{"compound": "21R-SiC", "system": "nitrogen substitutional on carbon (site 4 of 7), x_N = 4.76%", "expt.": "undoped SiC (21R, R3m): band gap 2.85 eV (indirect, exciton energy gap (exciton binding energy not added), low temperature, optical absorption and luminescence)", "method": "GGA-PBEsol", "calculated widest band gap in the vicinity of the Fermi level [eV]": 1.531, "calculated energy separation between the highest filled and lowest empty states [eV]": 0.000}
{"compound": "LiBSiO₄", "space_group": "I4̄, #82", "method": "TPSS", "calculated widest band gap in the vicinity of the Fermi level [eV]": 6.798, "calculated energy separation between the highest filled and lowest empty states [eV]": 6.798}
{"compound": "GeBi2Te4", "space_group": "R-3m", "system": "Ga substituting for Ge, 1 in 4", "expt.": "undoped GeBi2Te4 (R-3m): band gap 0.2 eV", "method": "DFT-LDA", "calculated widest band gap in the vicinity of the Fermi level [eV]": 0.408, "calculated energy separation between the highest filled and lowest empty states [eV]": 0.000}
{"compound": "ordered WS₁.₅Se₀.₅", "space_group": "Pmm2, #25", "method": "HSE", "calculated widest band gap in the vicinity of the Fermi level [eV]": 1.520, "calculated energy separation between the highest filled and lowest empty states [eV]": 1.520}
{"compound": "α-BeI2", "space_group": "Ibam", "system": "B substituting for Be, 10% B", "method": "HSE", "calculated widest band gap in the vicinity of the Fermi level [eV]": 2.586, "calculated energy separation between the highest filled and lowest empty states [eV]": 1.073, "max. atomic spin moment ms [Bohr magnetons]": 0.272}
{"compound": "beryllium silver gallium sulfide (BeAgGaS₃)", "space_group": "P1̄, #2", "method": "mBJ", "calculated widest band gap in the vicinity of the Fermi level [eV]": 3.127, "calculated energy separation between the highest filled and lowest empty states [eV]": 3.127}
{"compound": "cesium platinum iodide (Cs₂PtI₆)", "space_group": "Fm3̄m, #225", "system": "aluminum substitutional on platinum, 1/4 substitution", "expt.": "undoped Cs2PtI6 (Fm-3m): optical gap 1.3 eV (powder, UV-vis-NIR with integrating sphere)", "method": "HSE", "remark": "doubtful: the k-mesh, or the interpolation on it, may be too coarse", "calculated widest band gap in the vicinity of the Fermi level [eV]": 0.834, "total magnetic moment per cell [Bohr magnetons]": 1, "max. atomic spin moment ms [Bohr magnetons]": 0.069}
{"compound": "RbPb2I5", "space_group": "I4/mcm", "system": "Se substituting for I (4-fold site), 10% Se", "method": "GGA-PBEsol", "calculated widest band gap in the vicinity of the Fermi level [eV]": 1.703, "calculated energy separation between the highest filled and lowest empty states [eV]": 0.230}